According to WC, the (010) surface of SnGe5 (Imm2) (6.2 Å film, hydrogen-capped) has an ionization potential of 4.3 eV.
At the DFT-PBE level, a (100) slab of SrBr2 (strontium bromide) (Pnma) (17.3 Å thick film) shows an ionization potential of 6.8 eV.
According to DFT-PBE, the (11-20) SiGe surface (P-6m2) (H-capped slab of thickness 7.8 Å) has an ionization potential of 4.8 eV.
At the DFT (LDA) level, the (101) TlSe-type InTe surface (5.5 Å thick film) shows an ionization potential of 4.8 eV.
According to DFT-PBE, the (11-20) Ga3NPAs surface (P3m1) (7.5 Å thick film) has an ionization potential of 5.3 eV.
According to DFT-PBEsol, an isolated sheet of HfZrSe4 (hafnium zirconium selenide) (C2/m) (thickness 1 layer) has an ionization potential of 5.5 eV.
Experiment gives Ge2SSe (alloy, Pnma) an ionisation energy of 5.6 eV (XPS). At the rev-vdW-DF2 level, an isolated sheet of Ge2SSe (P21/m) (2L) shows an ionization potential of 4.9 eV.
According to HSEsol, the (010) surface of HfO2 (P21212) (5.1 Å film) has an ionization potential of 6.0 eV.
At the DFT-PBEsol level, the (11-20) CdZnSeTe surface (R3m) (8.6 Å thick film) shows an ionization potential of 5.5 eV.
At the revTPSS level, a (11-20) slab of Hg4ZnSe5 (mercury zinc selenide) (R3m) (4.4 Å thick film) shows an ionization potential of 5.6 eV.
According to WC, a (11-20) slab of GaAlP2 (gallium aluminum phosphide) (R3m) (5.8 Å thick film) has an ionization potential of 5.4 eV.
According to PBE0@PBE, a film with its surfaces parallel to the (110) planes of InAs (indium arsenide) (thickness ~11 Å, Sb replacing the outermost As atoms) has an ionization potential of 5.1 eV.
At the HSE06@PBE level, a (11-20) slab of InGaN2 (indium gallium nitride) (P3m1) (10.0 Å thick film) shows an ionization potential of 6.0 eV.
According to PBE+D3(BJ), an isolated sheet of CdI2-type NiO2 (thickness 1 layer) has an ionization potential of 8.2 eV.
According to DFT (LDA), the (11-20) hexagonal-diamond Ge surface (P63/mmc) (H-capped slab of thickness 6.0 Å) has an ionization potential of 5.1 eV.
At the PBE0 level, the (11-20) ilmenite-type CdSnO3 surface (5.5 Å thick film) shows an ionization potential of 7.9 eV.